Formula & Symmetry & System & Functional & Remark & Mean atomic volume [Å3/atom] & experiment \\
\hline
HfZr₂TiO₈ (hafnium zirconium titanium oxide) & P2/m & +1% biaxial strain in the (001) plane & r²SCAN & - & 12.3 & - \\
AgCuAl2Se4 & I-4 & - & MACE-MPA-0+D3(BJ) (machine-learned potential) & - & 22.8 & - \\
MoAsI & R3m & +2% uniaxial strain along [1-100] & LDA & - & 21.4 & - \\
ZrMoC₂ (zirconium molybdenum carbide) & R3̄m & at 9 GPa & PET-MAD-S 1.6 (machine-learned potential) & - & 11.2 & - \\
MoP (molybdenum phosphide) & P6₃/mmc & - & MACE-MPA-0 (machine-learned potential) & - & 14.2 & MoP (P-6m2): volume 14.35 Å³/atom (diffraction) \\
TaSi3C4 & P3m1 & -1.5% uniaxial strain along [11-20] & PET-MAD-S 1.6 (machine-learned potential) & - & 11.2 & - \\
Nb₂O₅ (niobium oxide) & I4/mmm & at 2 GPa & r²SCAN & doubtful & 18.6 & Nb2O5 (C2/c) at ambient pressure: volume 11.91 Å³/atom (diffraction) \\
CoNi₄Si₁₀ (cobalt nickel silicide) & I4/mmm & - & GGA-PBEsol & - & 13.0 & - \\
K₂Sn₂CS & P3m1 & - & PET-MAD-S 1.6 (machine-learned potential) & - & 25.4 & - \\
tetragonal ZrOS & P4/nmm & -2.4% biaxial strain in the (110) plane & r²SCAN & - & 13.4 & unstrained ZrOS (P213): volume 15.40 Å³/atom (diffraction) \\
Na2LiTe3 & Cmcm & - & PET-OMat-S (machine-learned potential) & - & 30.7 & - \\
rock salt InTe & - & at 2 GPa & PBE+D3 & - & 29.3 & InTe (Fm-3m) at ambient pressure: volume 29.22 Å³/atom (diffraction) \\
SiSn & Cm & - & GFN1-xTB (tight binding) & - & 26.8 & - \\
SMoO₆ & P4/n & - & GGA-PBEsol & - & 12.3 & SMoO6 (C2/c): volume 14.02 Å³/atom (diffraction) \\
CuSn₃O₄ (copper tin oxide) & Pmm2 & at 4.5 GPa & PBE+D3(BJ) & - & 15.2 & - \\
PbCdSeTe & R3m & - & rVV10 & - & 36.6 & - \\
GaAl₃N₄ (gallium aluminum nitride) & P4̄3m & - & GGA-PBEsol & - & 10.7 & - \\
Y₂CuGa₈ intermetallic & P4/mmm & - & GGA-PBE & - & 18.9 & - \\
GeSi2 & Cm & -0.75% uniaxial strain along [001] & PET-OMat-S (machine-learned potential) & - & 21.3 & - \\
NbWTe₄ (niobium tungsten telluride) & P6̄m2 & - & rev-vdW-DF2 & - & 26.0 & - \\
LaScRu2O6 & R3 & - & MACE-MPA-0 (machine-learned potential) & - & 12.4 & - \\
MnO (manganese oxide) & P4₂/mmc & - & SevenNet-0 (machine-learned potential) & not the ground state & 13.5 & MnO (Fm-3m): volume 10.98 Å³/atom (diffraction) \\
NbWS₄ (niobium tungsten sulfide) & P6̄m2 & +1% uniaxial strain along [11-20] & GFN1-xTB (tight binding) & - & 16.9 & - \\
FeOCl-type ZrNCl & - & - & PBE+D3(BJ) & - & 19.5 & ZrNCl (R-3m): volume 17.29 Å³/atom (diffraction) \\